Simulation summary

At the DFT-r2SCAN level, In_Ge (4-fold site) in Au₄MgSr₂Ge₃ (C222) (1 in 9) shows a cell length a of 6.341 Å, a b of 6.350 Å, a unit-cell parameter c of 10.96 Å, a mean distance between the dopant and its 4 nearest neighbours of 2.798 Å and a per-atom volume change ΔV/V_0 of 1.466 %. According to r²SCAN+D3(BJ), H2VO3 (C2/c) has a cell length a of 10.45 Å, a b of 3.862 Å, a unit-cell parameter c of 5.990 Å and a conventional-cell β of 124.0 degrees. According to DFT-r2SCAN, FeSrO₂Cl (C2/m) (remark: not the ground state) has a cell length a of 10.08 Å, a b of 3.936 Å and a unit-cell parameter c of 9.358 Å. According to DFT-r2SCAN, LaCo2BP (I4mm) has a cell length a of 3.644 Å and a unit-cell parameter c of 10.90 Å. According to DFT-r2SCAN, Hf₂Te₃ (R-3) has a cell length a of 7.015 Å, a unit-cell parameter c of 19.80 Å, a density of 8.737 g/cm³, an average nearest-neighbor distance of 2.886 Å and a shortest interatomic contact of 2.880 Å. At the DFT-r2SCAN level, BaCuO2 (P3121) shows a cell length a of 5.695 Å and a unit-cell parameter c of 6.934 Å. At the DFT-r2SCAN level, Bi_Te (site 2 of 2) in In₃Y₂LaTe₆ (C2/m) (1 in 18) shows a cell length a of 7.779 Å, a b of 13.46 Å, a unit-cell parameter c of 8.405 Å, a mean distance between the dopant and its 6 nearest neighbours of 3.198 Å and a per-atom volume change ΔV/V_0 of -0.972 %. According to DFT-r2SCAN, Al₅GaIn₂N₈ (Cm) has a cell length a of 11.85 Å, a b of 3.209 Å and a unit-cell parameter c of 11.21 Å. At the DFT-r2SCAN level, Nb_Zr in ZnPtIrZr (I-4m2) (1 in 8) shows a cell length a of 4.117 Å, a unit-cell parameter c of 7.461 Å, a mean distance between the dopant and its 12 nearest neighbours of 2.789 Å and a per-atom volume change ΔV/V_0 of -0.670 %. According to DFT-r2SCAN, Hf_Bi in pyroxene-type GaBiO₃ (1 in 8) has a cell length a of 5.470 Å, a b of 5.033 Å, a unit-cell parameter c of 9.983 Å, a mean distance between the dopant and its 4 nearest neighbours of 2.091 Å and a per-atom volume change ΔV/V_0 of -1.261 %. At the DFT-HSE06 level, Ba2CaPd3O6 (Fmmm) shows a cell length a of 8.765 Å, a b of 11.49 Å and a unit-cell parameter c of 15.02 Å. When Ba2CaPd3O6 (Fmmm) is measured, a = 8.717, b = 11.47, c = 14.933 Å (diffraction, on the paper's own axes). At the DFT-r2SCAN level, Au substituting for Pd in Ba4PdAg3 (Pmm2) (1 in 4) shows a cell length a of 4.625 Å, a b of 4.895 Å, a unit-cell parameter c of 12.40 Å, a mean distance between the dopant and its 2 nearest neighbours of 3.011 Å and a per-atom volume change ΔV/V_0 of 0.620 %. According to DFT-r2SCAN, hexagonal ZrO (P-62m) has a cell length a of 5.284 Å and a unit-cell parameter c of 3.194 Å. At the rVV10 level, Te substituting for Se in FeRhSe2 (P-4m2) (25% Te) shows a cell length a of 3.897 Å, a unit-cell parameter c of 5.552 Å, a mean distance between the dopant and its 4 nearest neighbours of 2.581 Å and a per-atom volume change ΔV/V_0 of 5.030 %. At the DFT-r2SCAN level, C_P (site 1 of 5) in Ga₇InP₅As₃ (Pm) (1 in 10) shows a cell length a of 6.774 Å, a b of 3.895 Å, a unit-cell parameter c of 13.04 Å, a mean distance between the dopant and its 4 nearest neighbours of 2.062 Å and a per-atom volume change ΔV/V_0 of -2.933 %. According to DFT-r2SCAN, Pt substituting for Ga in chalcopyrite CuGaTe2 (I-42d) (1 in 8) has a cell length a of 6.040 Å, a unit-cell parameter c of 11.90 Å, a mean distance between the dopant and its 4 nearest neighbours of 2.595 Å and a per-atom volume change ΔV/V_0 of -0.747 %. At the DFT-HSE06 level, CdCu₂SiSe₃Te (Cm) shows a cell length a of 8.318 Å, a b of 8.247 Å, a unit-cell parameter c of 6.925 Å, a density of 5.457 g/cm³, an average nearest-neighbor distance of 2.409 Å and a conventional-cell β of 125.9 degrees. According to DFT-r2SCAN, Pb_Li in TlLiCs₂Cl₆ (Fm-3m) (1 in 4) has a cell length a of 10.64 Å, a mean distance between the dopant and its 6 nearest neighbours of 2.723 Å and a per-atom volume change ΔV/V_0 of 6.478 %. According to DFT-r2SCAN, I_Te (site 1 of 2) in Y₈BTe₄Se₃ (R-3m) (1 in 8) has a cell length a of 8.315 Å, a unit-cell parameter c of 21.13 Å, a mean distance between the dopant and its 6 nearest neighbours of 3.441 Å and a per-atom volume change ΔV/V_0 of 0.707 %. According to DFT-r2SCAN, In₄PdLa (P2₁/m) has a cell length a of 4.594 Å, a b of 7.378 Å and a unit-cell parameter c of 8.838 Å. At the DFT-r2SCAN level, P substituting for S in YAsS (Pnma) (1 in 16) shows a cell length a of 17.03 Å, a b of 3.815 Å, a unit-cell parameter c of 3.854 Å, a mean distance between the dopant and its 5 nearest neighbours of 2.840 Å and a per-atom volume change ΔV/V_0 of 0.302 %. At the DFT-r2SCAN level, Cu_Au in Ag₂Au (Fddd) (1 in 8) shows a cell length a of 5.882 Å, a b of 5.883 Å, a unit-cell parameter c of 23.79 Å, a mean distance between the dopant and its 12 nearest neighbours of 2.855 Å and a per-atom volume change ΔV/V_0 of -1.263 %. At the DFT-r2SCAN level, Al_Zn (4-fold site) in Zn₄Th (I4/mmm) (1 in 20) shows a cell length a of 4.245 Å, a unit-cell parameter c of 10.29 Å, a mean distance between the dopant and its 4 nearest neighbours of 2.554 Å and a per-atom volume change ΔV/V_0 of 0.309 %. At the DFT-r2SCAN level, Fe17NiGa6 (C2) shows a cell length a of 9.874 Å, a b of 8.990 Å and a unit-cell parameter c of 6.638 Å.